First-principles data

Compound, Symmetry, Case, Theory, Result, lab value
NiNbP2, P63/mmc, "W substituting for Nb, 1 in 8", DFT-r2SCAN, a 3.369 Å; lattice parameter c 11.35 Å; mean distance between the dopant and its 8 nearest neighbours 2.582 Å; volume change per atom -0.624 %, -
tetragonal germanium(IV) selenide, I-42d, "C_{Ge}, 1 of 10 replaced", DFT-HSE06, a 5.974 Å; lattice parameter c 9.356 Å; mean distance between the dopant and its 4 nearest neighbours 1.980 Å; volume change per atom -2.953 %, -
monoclinic NiVO4, C2/c, -, DFT-PBEsol, a 5.452 Å; unit-cell edge length b 8.069 Å; lattice parameter c 5.935 Å, -
HfPdTe4, P-3m1, -, r2SCAN+rVV10, a 3.994 Å; lattice parameter c 12.24 Å, -
rhombohedral Fe3Ir, R-3m, "Au_{Ir}, 1 of 8 replaced", DFT-PBEsol, a 8.172 Å; lattice parameter c 2.569 Å; mean distance between the dopant and its 8 nearest neighbours 2.563 Å; volume change per atom 0.681 %, -
orthorhombic PbSnSeTe, Pmm2, "I_{Te} (next to 4 Pb and 2 Sn), 1 of 8 replaced", DFT-r2SCAN, a 4.422 Å; unit-cell edge length b 6.333 Å; lattice parameter c 9.075 Å; mean distance between the dopant and its 6 nearest neighbours 3.357 Å; volume change per atom 1.174 %, -
KICl2, P63/mmc, -, DFT-r2SCAN, a 4.970 Å; lattice parameter c 15.55 Å; mass per unit volume 2.365 g cm⁻³; mean nearest-neighbour (NN) spacing 2.717 Å; min. internuclear distance 2.570 Å, -
1T-titanium(IV) telluride, -, "Se_{Te}, 1 of 18 replaced", r2SCAN+D3(BJ), a 3.764 Å; lattice parameter c 6.549 Å; mean distance between the dopant and its 3 nearest neighbours 2.547 Å; volume change per atom -0.798 %, -
monoclinic MnFe5Pd3Ni3, Cm, -, DFT-PBEsol, a 10.89 Å; unit-cell edge length b 3.678 Å; lattice parameter c 8.146 Å, -
Cs2PtSSe, Imm2, -, DFT-r2SCAN, a 3.767 Å; unit-cell edge length b 10.62 Å; lattice parameter c 7.714 Å, -
B11 TiAu, -, "Cd_{Au}, 1 of 16 replaced", DFT-r2SCAN, a 3.321 Å; lattice parameter c 6.131 Å; mean distance between the dopant and its 14 nearest neighbours 3.006 Å; volume change per atom 0.427 %, -
trigonal InYAl2N4, P3m1, "O_{N} (next to 3 In and 1 Y), with 6.25% oxygen and +3% equibiaxial strain parallel to (0001) in the ordered crystal's frame", DFT-PBEsol, a 3.472 Å; lattice parameter c 10.66 Å; mean distance between the dopant and its 4 nearest neighbours 2.220 Å; volume change per atom 0.487 %, -
Ru6RhAl7, P4/mmm, "Ni substituting for Ru (site 3 of 3), 16.7% Ni", DFT-r2SCAN, a 2.979 Å; lattice parameter c 20.61 Å; mean distance between the dopant and its 8 nearest neighbours 2.531 Å; volume change per atom -1.446 %, -
orthorhombic Al2SiO5, Pnnm, "In_{Al} (6-fold site), 1 of 8 replaced", DFT-HSE06, a 7.830 Å; unit-cell edge length b 7.958 Å; lattice parameter c 5.688 Å; mean distance between the dopant and its 6 nearest neighbours 2.125 Å; volume change per atom 3.703 %, -
monoclinic HgZn3S4, Pm, "As_{S} (site 3 of 4), 1 of 16 replaced", DFT-r2SCAN, a 6.450 Å; unit-cell edge length b 3.871 Å; lattice parameter c 6.789 Å; mean distance between the dopant and its 4 nearest neighbours 2.401 Å; volume change per atom 0.726 %, -
cubic V6AlGe, Pm-3, "As_{Ge}, 1 of 4 replaced", DFT-r2SCAN, a 4.756 Å; mean distance between the dopant and its 12 nearest neighbours 2.650 Å; volume change per atom -0.209 %, -
monoclinic Ag2HgSiS2Se2, C2, "Br_{S}, 1 of 8 replaced", DFT-r2SCAN, a 12.84 Å; unit-cell edge length b 5.870 Å; lattice parameter c 5.871 Å; mean nearest-neighbor distance d_NN of the dopant site 2.306 Å; volume change per atom 3.429 %, -
monoclinic Sn2Ge5, Cm, -, DFT-r2SCAN, a 7.286 Å; unit-cell edge length b 4.206 Å; lattice parameter c 24.16 Å, -
monoclinic Co5Ag3, P2/m, -, DFT-PBEsol, a 4.577 Å; unit-cell edge length b 2.631 Å; lattice parameter c 8.600 Å, -
hexagonal Cs2Mo3As3, P-6m2, -, DFT-r2SCAN, a 10.86 Å; lattice parameter c 4.456 Å, -
monoclinic Ga2Al2As3Sb, Cm, "Te_{Sb} (site 2 of 2), 1 of 6 replaced", DFT-r2SCAN, a 7.115 Å; unit-cell edge length b 4.102 Å; lattice parameter c 26.91 Å; mean distance between the dopant and its 4 nearest neighbours 2.701 Å; volume change per atom 0.667 %, -
Heusler HfNi2Al, Fm-3m, -, DFT-PBEsol, a 6.023 Å; mass per unit volume 9.817 g cm⁻³; mean nearest-neighbour (NN) spacing 2.608 Å; min. internuclear distance 2.608 Å, a = 6.08 Å
triclinic Bi3Sb3S2Te7, P1, -, rVV10, a 4.349 Å; unit-cell edge length b 10.47 Å; lattice parameter c 11.47 Å, -
rhombohedral PtBi2Se, R-3m, -, DFT-r2SCAN, a 4.046 Å; lattice parameter c 21.51 Å, -